First-principles data

| Formula | Space group | System | lab value | Method | Remark | Result |
|---|---|---|---|---|---|---|
| MnAsO4 | C2/c | - | MnAsO4 (P21/c): volume 11.89 Å³/atom (293 K, diffraction) | r²SCAN+U | - | mean atomic volume 11.8 Å3/atom |
| Mn2As2O5 | C2 | - | - | r²SCAN+U | - | mean atomic volume 17.1 Å3/atom |
| YFeNi4 | Cmmm | - | - | DFT (PBEsol) | - | mean atomic volume 13.3 Å3/atom |
| perovskite LaYO3 | - | - | - | HSE06 hybrid DFT | - | computed band gap 6.32 eV |
| stetindite (CeSiO4) | - | - | - | HSE06 hybrid DFT | - | magnetization M 0.00 μ_B/atom |
| Sr2MgP2 | Pnma | - | - | r2SCAN meta-GGA | - | calculated density 3.18 g/cm³; ΔE vs. competing phases 13 meV per atom; cohesion energy 3.64 eV per atom |
| ZrWC2 | P6_3/mmc | - | - | r2SCAN meta-GGA | - | magnetization M 0.00 μ_B/atom |
| pyroxene SrCoGe2O6 | - | - | - | PBEsol+DMFT at 600 K, paramagnetic | - | maximum DMFT instantaneous local moment √⟨m_z²⟩ 2.90 μB; max. long-lived local moment mz (DMFT, PM phase) 2.9 μB; DMFT band gap in the paramagnetic phase 2.8 eV |
| MgBeSi2N4 | P2_1 | - | - | r2SCAN meta-GGA | - | calculated density 3.19 g/cm³; ΔE vs. competing phases 50 meV per atom; cohesion energy 5.58 eV per atom |
| CaZrAsN | P4/nmm | - | - | r2SCAN meta-GGA | - | mean atomic volume 19.1 Å3/atom |
| Pd3Br2Cl4 | C2/m | - | - | r²SCAN+rVV10 | - | magnetization M 0.00 μ_B/atom |
| MgOsSi | Pnma | - | - | r2SCAN meta-GGA | - | G 75 GPa; E-modulus 196 GPa |
| Fr2AgBi | Cmcm | - | - | r²SCANh | - | computed Eg^dir 1.07 eV; calculated density 6.82 g/cm³ |
| Na2CrCl4 | C2/m | - | - | r²SCAN+rVV10 | - | highest magnetic moment on any atom 3.43 μB; spontaneous magnetization 0.00 T; lowest energy among non-FM spin configurations, referenced to FM -8 meV per magnetic atom |
| BaLaMnMoO6 | R3 | double counting: following, kelvin: 600 | - | PBEsol+DMFT at 600 K | - | magnetic-ion share of the DOS at whichever edge of that gap has the smaller share 0.0 % |
| K5CuO2Te | P4/mmm | - | - | r²SCAN+rVV10 | - | formation enthalpy -1.24 eV per atom |
| TaIrGe | Pnma | - | - | r2SCAN meta-GGA | - | calculated density 15.98 g/cm³; ΔE vs. competing phases -21 meV per atom; cohesion energy 6.82 eV per atom; density of states at the Fermi energy 0.18 per eV per atom |
| half-Heusler LiCdP | F-43m | - | - | r2SCAN meta-GGA | - | clamped-ion permittivity ε∞ computed with the r2SCAN functional 9.23 |
| LiInO2 | I4_1/amd | - | - | r2SCAN meta-GGA | - | mean atomic volume 10.9 Å3/atom |
| Mg3NiO4 | Pm-3m | - | - | HSE06 hybrid DFT | - | computed Eg^dir 5.49 eV; calculated density 4.42 g/cm³ |
| La2MgBeS5 | Cmc21 | - | - | DFT (PBE) | - | mean atomic volume 20.8 Å3/atom |
| BeCO3 | Pna2_1 | - | - | DFT (PBE) | - | magnetization M 0.00 μ_B/atom |
| Cr3MoO8 | P2_1/c | - | - | r²SCAN+U | the magnetic order is undecided | highest magnetic moment on any atom 2.26 μB; spontaneous magnetization 0.77 T; magnitude of the spin polarization at the Fermi level 100 %; lowest energy among non-FM spin configurations, referenced to FM 3 meV per magnetic atom |
| MnWO4 | Cc | - | MnWO4 (P2/c): density 7.2 g/cm³ | r²SCAN+U | - | calculated density 7.12 g/cm³ |